Crystal	Symmetry	System	Method	Remark	Computed smallest direct gap [eV]	measured
orthorhombic Mg₃BaO₄	Cmmm	-	hybrid DFT (HSE06)	doubtful: two programs disagree under PBEsol	3.910	-
orthorhombic ZnSr₂O₃	Immm	-	HSE12s	-	2.692	-
trigonal AlGa₃PAs₃	P3m1	biaxial ε∥ = +1%, (0001) plane	DFT (LDA)	-	0.615	-
ZnO	F-43m	-	r2SCAN0	-	3.375	band gap 3.27 eV (zinc blende)
rhombohedral Bi₂SrS₄	R3̄m	-	DFT-PBEsol	-	1.016	-
RbScHgBr6	P312	-	N12-SX	-	3.090	-
cubic Co₄V₄SiGe₃	P4̄3m	-	hybrid DFT (HSE06)	-	1.949	-
trigonal PbCd₂STe₂	P3m1	-	LDA (VWN)	-	0.214	-
orthorhombic AlGaN₂	Pmmn	-	evGW0@PBEsol	-	3.913	-
WAlO4	C2/m	-1% biaxial strain in the (010) plane	DD-r2SCANH	-	2.922	-
monoclinic Ag₃Fr₂Cl₅	C2/m	-	DFT-PBEsol	-	2.143	-
ThNBr	P4/nmm	-0.5% biaxial strain in the (001) plane	DFT-PBEsol	doubtful: it relaxed to a cell whose proportions differ from the given one's by over 8%	2.469	-
ZnIn2Se4	P-42m	-1% biaxial strain in the (001) plane	GW (G0W0@r2SCAN)	-	2.065	unstrained ZnIn2Se4 (alloy, I-42m): smallest direct gap 1.82 eV
hexagonal KICl₂	P6₃/mmc	-	hybrid DFT (HSE06)	-	3.261	-
cubic RuTiLiP	F4̄3m	-	hybrid DFT (HSE06)	-	2.442	-
monoclinic Mg₄GeSe₃S₂	Cm	-	HSE12s	-	1.702	-